Computed values

Formula  Symmetry  Case  Functional  Remark  Result  measured
In3GaP3As  R3m  -  HSE06 hybrid DFT  -  formation energy from the elements -0.35 eV atom⁻¹  -
InBi3Sb4O12  P1  -  WC  -  calculated band-gap energy 2.36 eV  -
B2AsSb  P-4m2  -  TM  -  calculated band-gap energy 0.70 eV  -
Zn8S6TeSe  Pm  -  r2SCAN+D3(BJ)-ATM  -  me* 0.18 m_0  -
AlB2PAs2  Imm2  +1.2% uniaxial strain along [010]  DFT-LDA  -  calculated smallest valence-to-conduction band gap at the same k-point 1.126 eV  -
GaTiSi  Cmcm  +1.6% uniaxial strain along [010], other dimensions held  GGA-PBEsol  -  calculated band-gap energy 0.00 eV  -
BiMg4  P-3m1  -  r2SCAN+SOC  doubtful  N(E) within ~0.2 eV of EF 0.431 states/eV per atom  -
cubic GaFeMn2  -  -3% biaxial strain in the (001) plane  GGA-PBEsol  doubtful  softest optical mode frequency at q = 0 (negative if unstable) 196.5 cm-1  -
HgNiYGe2  I-4m2  -  GGA-PBEsol  -  cell volume per atom 18.2 Å³/atom  -
Hf2CuB2  Cmmm  -  r2SCAN meta-GGA  -  electron-phonon coupling constant λ 0.401; conduction-electron mean free path at 300 K 7.762 nm  -
Bi2HgCdAs2  Pm  -  GGA-PBEsol  -  lattice parameter a 5.381 Å; unit cell dimension b 4.068 Å; c lattice constant 7.091 Å; ρ_calc 9.423 g/cm3; average nearest-neighbor distance 2.840 Å; β (conventional cell) 90.51 °  -
ZnPb3Se2Te2  R-3m  -  AM05  doubtful: the gap is so narrow that the bands may be crossed or inverted  calculated band-gap energy 0.06 eV  -
CaCuP  P63/mmc  -  r2SCAN meta-GGA  -  ρ_calc 4.054 g/cm3; average nearest-neighbor distance 2.560 Å; lattice parameter a 4.014 Å; c lattice constant 7.901 Å; mean distance between the copper site and the 3 closest atoms 2.318 Å  a = 4.06, c = 7.811 Å (powder XRD)
ZnAg2AsS4  I-42m  -  WC  -  N(E) within ~0.2 eV of EF 0.331 states/eV per atom  -
TlSiS3  P-31m  +1.5% biaxial strain in the (0001) plane, other dimensions held  r2SCAN+D3(BJ)  without LO-TO splitting  ω_max(Γ) 525 cm-1  -
Bi2Se3  R-3c  -  GGA-PBEsol  -  ρ_calc 7.071 g/cm3; average nearest-neighbor distance 2.912 Å; lattice parameter a 7.398 Å; c lattice constant 19.46 Å; mean distance between the selenium site and the 8 closest atoms 3.390 Å  Bi2Se3 (R-3m): density = 7.702 g/cm³ (293 K)